First-principles data

GGA-PBEsol gives a (100) slab of cesium potassium palladium hydride (CsKPdH4) [I-4m2] (9.1 Å thick) an E_vac − E_VBM of 4.5 eV. WC predicts that the point defect Sn_{Mg} in chalcopyrite magnesium silicon arsenide (1/10 substitution) has a calculated largest gap near E_F of 0.739 eV and a calculated HOMO-LUMO gap of 0.000 eV. In experiments on undoped MgSiAs2 (I-42d), the optical gap is 1.83 eV (at an unstated temperature). GGA-PBEsol predicts that the Co-Ag-Ir-Al compound Co6AgIrAl8 [Pm-3m] has a density of states within about 0.4 eV of the Fermi energy of 0.509 states/eV per atom, a spin polarization P close to the Fermi level of 10.75 % and an energy of mixing ΔE_mix (reference states: Co3AgAl4 and Co3IrAl4, both in space group Im-3m) of 3.699 meV atom⁻¹. r²SCAN gives the neutral point defect Te_{i} in lanthanum zinc telluride (La5Zn2Te) [I4/mcm] (cell size N_atoms = 32) a largest displacement magnitude among host-lattice atoms of 1.187 Å. GGA-PBEsol gives the point defect Ge_{P} in Mg2Si2PAs3 [C2] (1/4 substitution) a substitution energy E_sub of 1.7 eV. GGA-PBEsol predicts that the point defect P_{Ge} (site 4 of 4) in tin germanide (Sn5Ge7) [P-4m2] (1/14 substitution) has a density of states within about 0.4 eV of the Fermi energy of 0.202 states/eV per atom. GGA-PBEsol predicts that the La-Ga compound La5Ga2 [Ibam] has a cell volume per atom of 29 Å³ per atom. HSE predicts that the point defect P_{O} in aluminum niobate [F-43m] (1/16 substitution) (remark: doubtful: differences from other cells or methods may come from unequal k-meshes, smearings or other settings) has a maximum site-projected spin moment of 0.354 μB. rev-vdW-DF2 predicts that a two-dimensional (2D) nanosheet of 2H-tungsten ditelluride (3 monolayers) has an E_vac − E_VBM of 4.8 eV. HSEsol predicts that a (100) slab of tin manganese telluride (Sn2MnTe4) [C2/m] (13.5 Å thick) has a density of states within about 0.2 eV of the Fermi energy of 0.299 states/eV per atom, a spin polarization P close to the Fermi level of 22.12 % and a maximum site-projected spin moment of 4.309 μB. HSE gives cesium lithium antimonide (Cs2LiSb) [Cmcm] a median of the optical transition energies of 3.300 eV. HSE predicts that the neutral point defect O_{i} in potassium magnesium silver sulfide (KMgAgS2) [P2/c] (cell size N_atoms = 40) has a largest displacement magnitude among host-lattice atoms of 0.657 Å. rev-vdW-DF2 gives ZrTaSeTe3 [P3m1] a density of states within about 0.4 eV of the Fermi energy of 0.435 states/eV per atom. r2SCAN+rVV10 gives a (001) slab of titanium indium carbide (Ti4In2C) [I41/amd] (6.4 Å thick) a surface energy γ of 1.4 J/m2. r²SCAN predicts that a (110) slab of Ti-Ru-Fe compound Ti4RuFe3 [P4/mmm] (6.3 Å thick) (remark: doubtful) has a density of states within about 0.2 eV of the Fermi energy of 0.846 states/eV per atom, a spin polarization P close to the Fermi level of -22.76 % and a maximum site-projected spin moment of 2.474 μB. HSE predicts that a (100) slab of ytterbium manganese germanide (YbMn2Ge2) [I4/mmm] (7.8 Å thick) has a calculated energy band gap of 0.0 eV. LDA predicts that a (001) slab of TlO4Br [Pnma] (3.8 Å thick) has an electron affinity χ of 4.6 eV. optPBE-vdW gives a (100) slab of CrB-type YGe (6.4 Å thick) (remark: doubtful: it includes the strain energy of another functional's geometry) a surface energy γ of 1.6 J/m2. GGA-PBEsol gives the point defect Al_{Si} (site 2 of 4) in titanium nickel silicide (TiNi3Si8) [C2/m] (1/24 substitution) a density of states within about 0.4 eV of the Fermi energy of 0.368 states/eV per atom. r2SCAN+D3(BJ) gives H substituting for O in Sr4Bi2O [P21/m] (1 in 4) a total spin magnetic moment of the cell of 0.926 μB and a maximum site-projected spin moment of 0.034 μB. HISS gives a two-dimensional (2D) nanosheet of vanadium oxydibromide [Immm] (3 monolayers) (remark: doubtful: this k-mesh is coarse for a metal) an electron affinity χ of 6.1 eV. GGA-PBEsol gives the Ta-Pt compound TaPt8 [I4/mmm] a density of states within about 0.4 eV of the Fermi energy of 0.788 states/eV per atom. r²SCAN predicts that a neutral Ba interstitial in Ba2CaTaO6 [C2/m] (30-atom cell, from the pure elements) has a formation enthalpy of 0.8 eV. r²SCAN gives a (110) slab of Ti-Mn-Co compound Ti4MnCo5 [P4/mmm] (4.2 Å thick) (remark: doubtful) a net spin moment of 0.5 μB per atom.